Calculated properties

We ran r2SCAN on a slab cut parallel to the (0001) plane of TaAlSi (approximately 11 Å thick) and found that its WF is 3.96 eV.
When orthorhombic BaSn₂O₃ in #29 is calculated with HSE06 (remark: doubtful: it includes the strain energy of another functional's geometry), the ΔHf is -1.77 eV/atom.
When Pd on the Ni site (PdNi) (next to 6 Pt and 3 Y) in trigonal YPtNi in #157 (1-in-9 replacement) is calculated with HSE03, the DOS within ~0.4 eV of EF is 0.433 states/eV per atom.
When tetragonal Rb₂CuF₅ in #123 is calculated with PBEsol+SOC, the highest spin moment of any atom is 0.882 μB and the maximum absolute m_orb over all atomic sites is 0.082 μB.
When Sc on the Np site (ScNp) in a sheet of NpSeO₅ (1-in-4 replacement) is calculated with SOGGA, the total magnetization of the cell is 0.000 μB and the highest spin moment of any atom is 0.000 μB.
When monoclinic Pd₃Au₈ in #12 is calculated with HSE06 (remark: doubtful: it includes the strain energy of another functional's geometry), the ΔHf is -0.12 eV/atom.
When the (010) surface plane of monoclinic FeSeS in #14 (13.8 Å thick film) is calculated with PBEsol, the ionization potential is 5.01 eV.
When tetragonal Pb₅MgSe₃S₃ in #123 is calculated with PET-OMat-S (machine-learned potential), the atomic volume is 27.4 A^3/atom.
When Mn3N2 in I4/mmm is calculated with r2SCAN (remark: not the ground state), the DOS within ~0.4 eV of EF is 0.546 states/eV per atom, the spin polarisation of the electronic states near the Fermi level is -3.32 % and the highest spin moment of any atom is 3.115 μB. Experimentally, Mn3N2 (I4/mmm) has an ordered moment of 3.4 μB (for Mn, 11 K, neutron powder diffraction).
We ran Stillinger-Weber (force field) on the (11-20) surface plane of rhombohedral Cd₄HgS₂Se₃ in #160 (8.5 Å thick film) and found that its specific surface energy is 0.77 J m⁻².
When a neutral Mn interstitial in MnAu14Ge in Amm2 (32-atom cell, from the pure elements) is calculated with PBEsol, the energy of formation is 2.01 eV.
When the (101) surface plane of tetragonal Sc₄Zr₅ in #139 (8.1 Å thick film) is calculated with r2SCAN, the DOS within ~0.2 eV of EF is 1.253 states/eV per atom.
When a neutral Ti interstitial in HfTiAsP in P63mc (32-atom cell, from the pure elements) is calculated with r2SCAN, the energy of formation is 1.99 eV.
When Mg4MnNi7 in P2/m (far pair) is calculated with MS1 (remark: doubtful), the spin polarisation of the electronic states near the Fermi level is -11.64 % and the total magnetization of the cell is 11.82 μB.
We ran PET-OMat-S (machine-learned potential) on a neutral vacancy on the Sc sublattice (VSc) (12-fold site) in tetragonal Mg₃Sc₄Rh in #123 (32-atom cell, μi = μi(pure element)) (remark: doubtful: it relaxed to a cell whose proportions differ from the given one's by over 8%) and found that its energy of formation is 1.41 eV.
We ran vdW-DF2 on In on the Pb site (InPb) in orthorhombic BaCaPb in #62 (1-in-8 replacement) (remark: doubtful) and found that its total magnetization of the cell is 0.261 μB and its highest spin moment of any atom is 0.036 μB.
We ran HSE06 on Al substituting for Zn (site 3 of 3) in CdHg4Zn3S8 in P3m1 (1 in 9) and found that its calculated widest gap in the density of states around EF is 0.633 eV and its calculated HOMO-LUMO energy gap ΔEHL is 0.000 eV.
We ran r2SCAN on trigonal SrInGeH in #156 and found that its cell parameter a is 4.434 Å and its c lattice constant is 5.152 Å.
When a neutral vacancy on the P sublattice (VP) (site 2 of 5) in triclinic TaNb₅AsP₅ in #1 (48-atom cell, μi = μi(pure element)) is calculated with MACE-MPA-0 (machine-learned potential), the energy of formation is 3.32 eV.
When tetragonal Nb₂VSi₂ in #127 is calculated with PET-OMat-S (machine-learned potential), the elastic stiffness coefficient c44 is 135.4 GPa, the Poisson's ratio (Hill) is 0.254, the isotropic aggregate VP is 7.230 km s⁻¹, the shear sound speed (polycrystalline) is 4.150 km s⁻¹ and the Debye temperature (elastic) is 554.0 K.
We ran rMS-RPBEl on the neutral Ca self-interstitial (Caᵢ) in tetragonal CaTi₂Ir₃ in #123 (supercell size: 54 atoms) (remark: doubtful) and found that its DOS within ~0.4 eV of EF is 0.498 states/eV per atom.
When monoclinic AlGaSb₂O₈ in #3 is calculated with HSE06, the calculated band gap Eg is 3.56 eV.
When a sheet of MgAl2Se4 in R-3m (1 layer) is calculated with MACE-MPA-0+D3(BJ) (machine-learned potential), the cleavage energy Ecl is 0.30 J m⁻².
We ran PET-OMAD-S (machine-learned potential) on tetragonal IrRh₂Pt in #123 and found that its Hill-averaged shear modulus GH is 166.6 GPa, its Hill-averaged Young's modulus is 423.4 GPa, its elastic stiffness coefficient c11 is 570.0 GPa, its elastic stiffness coefficient c12 is 153.6 GPa, its elastic stiffness coefficient c13 is 214.8 GPa and its elastic stiffness coefficient c33 is 470.9 GPa.
When monoclinic InB₄P₅ in #8 is calculated with r2SCAN, the DOS within ~0.4 eV of EF is 0.054 states/eV per atom.
We ran r²SCAN+rVV10 on the (001) surface plane of monoclinic Tl₂ReCl₂Br₄ in #12 (11.8 Å thick film) (remark: not the ground state) and found that its highest spin moment of any atom is 2.010 μB.
We ran HSE06 on Bi substituting for Nb (site 2 of 2) in monoclinic Nb6C5 in C2/m (1 in 18) and found that its energy of substitution is 7.45 eV.
When a neutral In vacancy (site 3 of 3) in In4GaAl3P8 in Cm (32-atom cell, from the pure elements) is calculated with r²SCAN+rVV10, the energy of formation is 3.71 eV.
We ran PBEsol on the (10-11) surface plane of rhombohedral PtNi₂Ge₄ in #166 (9.8 Å thick film) and found that its WF is 4.71 eV.
When the (11-20) surface plane of rhombohedral CsCrSe₂ in #166 (7.7 Å thick film) is calculated with HISS, the net magnetic moment μ is 0.75 μB/atom.
We ran HSEsol+SOC on orthorhombic In₃GaAs₄ in #25 and found that its calculated widest gap in the density of states around EF is 0.437 eV and its calculated HOMO-LUMO energy gap ΔEHL is 0.437 eV. In the lab, In0.75Ga0.25As (alloy, F-43m) shows a band gap of 0.57 eV (12 K, band-to-band photoluminescence peak).
We ran PBEsol+D3(BJ) on a neutral Au antisite on the Se site (AuSe) in tetragonal AuGaSe₂ in #84 (supercell size: 32 atoms) (remark: doubtful: the moment doesn't fit the electron count, so bands are partly filled on this k-mesh) and found that its total magnetization of the cell is 0.750 μB and its highest spin moment of any atom is 0.062 μB.